Computed values

compound; symmetry; system; theory; remark; result; measured
tetragonal AlPO4; I-4, no. 82; -; DFT-PBEsol; -; "a 5.051 Å; c lattice constant 7.417 Å; crystal density 2.140 g cm⁻³; average nearest-neighbor distance 1.568 Å; min. internuclear distance 1.533 Å"; AlPO4 (berlinite, P3121): density 2.62 g/cm³ (298 K)
orthorhombic Hg2Cd5SeTe6; Imm2, no. 44; -; DFT-r2SCAN; -; "a 4.605 Å; lattice parameter b 32.18 Å; c lattice constant 6.486 Å"; -
orthorhombic ReTaS2Te2; Imm2, no. 44; -; MACE-MPA-0 (machine-learned potential); without LO-TO splitting; highest optical phonon frequency at Γ 369 cm⁻¹; -
Al3GaP4; P-43m; -; GFN1-xTB (tight binding); -; "highest Γ-point phonon frequency of the simulation cell 368.9 cm⁻¹; ΔH_mix relative to GaP (F-43m) and AlP (F-43m) -35.34 meV per atom"; -
tetragonal Sn2Hg2Ca3Sr; P-4m2, no. 115; -; PET-MAD-S 1.6 (machine-learned potential); -; formation energy from the elements -0.74 eV atom⁻¹; -
rhombohedral GaIn4P3Sb2; R3m, no. 160; (11-20) surface plane, 4.3 Å slab; DFT-PBE; -; E_vac − E_CBM 3.42 eV; -
cubic PbCsBr3; -; -; HSE06@PBE; -; calculated band gap Eg 1.98 eV; -
tetragonal Zn2SO; P4/mmm, no. 123; (110) surface plane, 9.5 Å slab; DFT-HSE06; -; calculated band gap Eg 1.92 eV; ZnO0.5S0.5 (alloy): band gap 2.6 eV (films by pulsed laser deposition and ALD)
Ag; -; -; EAM (force field); -; mean atomic volume 17.1 Å^3/atom; volume 17.06 Å³/atom (diffraction)
rhombohedral SnGe3; R3m, no. 160; (11-20) surface plane, H-capped slab of thickness 4.2 Å; r2SCAN+rVV10; -; VBM depth below vacuum 5.12 eV; -
tetragonal MnCaSi; P4/nmm, no. 129; neutral antisite Mn on the Si sublattice (Mn_Si), supercell size: 24 atoms; DFT-PBEsol; doubtful; "density of states within about 0.4 eV of the Fermi energy 0.819 states/eV per atom; spin polarisation near the Fermi level -18.42 %; total spin moment ms of the cell 12.02 μ_B; largest atomic spin magnetic moment 1.840 μ_B"; -
monoclinic KO3Cl; -; (010) surface plane, 5.6 Å slab; BLYP; doubtful: it includes the strain energy of another functional's geometry; γ_surf 0.10 J/m²; -
hexagonal TaHfN2; P-6m2, no. 187; (11-20) surface plane, 4.5 Å slab; DFT-r2SCAN; -; "average nearest-neighbor distance 2.039 Å; slab thickness between the outermost nuclei 2.961 Å; min. internuclear distance 1.972 Å"; -
SnGe2Te3; Cm; (010) surface, 4.3 Å film; DFT-PBE; -; VBM depth below vacuum 4.63 eV; -
tetragonal WNi; P4/mmm, no. 123; (110) surface plane, 7.5 Å slab; DFT-r2SCAN; -; γ_surf 2.94 J/m²; -
orthorhombic ZrHf4N5; Immm, no. 71; -; DFT-PBE; -; mean atomic volume 11.8 Å^3/atom; -
rhombohedral GaInPAs; R3m, no. 160; Te replacing As (Te_As) (next to 4 Ga), sublattice concentration 1/8; SevenNet-l3i5+D3(BJ) (machine-learned potential); -; energy of substitution 0.05 eV; -
monoclinic PbSnSi6C4Ge4; Pm, no. 6; -; r2SCAN+rVV10; doubtful: it includes the strain energy of another functional's geometry; formation energy from the elements 0.40 eV atom⁻¹; -
orthorhombic VNbN2; Pmma, no. 51; neutral N vacancy (Vac_N) (next to 2 Nb and 4 V), pure-element reservoirs, 32-atom supercell; DFT-PBE; -; energy of formation 2.35 eV; -
orthorhombic AlCsBr4; Pnma, no. 62; -; WC; -; formation energy from the elements -1.68 eV atom⁻¹; -
tetragonal Al2NiCo; P4/mmm, no. 123; (110) surface plane, 4.1 Å slab; DFT (LDA); -; net magnetic moment μ 0.00 Bohr magnetons per atom; -
In3GaO6; R3; P substituting for O (site 1 of 2), 16.7% P; DFT (LDA); -; "calculated largest energy gap near the Fermi level 0.484 eV; calculated HOMO-LUMO gap 0.000 eV"; -
orthorhombic Ge2SeS; Pmc21, no. 26; -; DFT-r2SCAN; -; calculated band gap Eg 1.08 eV; Ge2SeS (alloy, Pnma): band gap 1.28 eV (optical absorption)
hexagonal MoNbS2Se2; P-6m2, no. 187; neutral antisite Se on the Mo sublattice (Se_Mo), supercell size: 24 atoms; rev-vdW-DF2; -; density of states within about 0.4 eV of the Fermi energy 0.570 states/eV per atom; -